Simulation summary

Crystal	Space group	System	Theory	Remark	Result	experiment
Hf3SnO8	P-4m2	under an applied pressure of 6 GPa	PW91	-	calculated direct gap Eg,dir 2.773 eV	-
WMoS2Se2	P-6m2	uniaxial strain ∥ [1-100]: +1%, transverse dimensions constant	r²SCAN+rVV10	-	calculated direct gap Eg,dir 0.728 eV	WMoS2Se2 (alloy, P63/mmc): optical gap = 1.74 eV (nanostructure, UV-Vis absorbance)
rutile titanium dioxide	-	under biaxial strain of -0.75% in the (001) plane	DFT-r2SCAN	without LO-TO splitting	highest phonon wavenumber at q = 0 (without LO–TO splitting) 826 1/cm	unstrained TiO2 (rutile, P42/mnm): highest zone-centre phonon = 826 cm⁻¹ (Raman)
Li6BiAs	P4/mmm	-	MACE-MPA-0 (machine-learned potential)	-	formation energy per atom -0.6 eV atom⁻¹	-
PbGeO2	Cm	-	rev-vdW-DF2	-	me* 0.50 m0	-
MoReS4	P-6m2	-	PBE+D3(BJ)	-	volume 17 Å^3/atom	-
WMo2	P-3m1	+1.2% uniaxial strain along [0001]	DFT-PBE	-	calculated electronic band gap 0.0 eV	-
Mg4CdZnO6	P2/m	-	PET-OMat-S (machine-learned potential)	without LO-TO splitting	highest phonon wavenumber at q = 0 (without LO–TO splitting) 591 1/cm	-
Na2TaNbO6	R-3	-	DFT-PBEsol	-	volume 12 Å^3/atom	-
lithium bismuthate	P21/c	-	DFT-PBEsol	-	volume 14 Å^3/atom	-
WMoAl10	P312	under biaxial strain of +2% in the (0001) plane	MACE-MPA-0 (machine-learned potential)	-	energy relative to the unstrained structure 9.669 meV/atom; mean in-plane stress σ∥ (positive = tensile) 4.888 GPa	-
InHF	F-43m	-	SevenNet-0 (machine-learned potential)	-	elastic constant C11 111.3 GPa; elastic constant C12 49.88 GPa; elastic constant C44 -9.67 GPa	-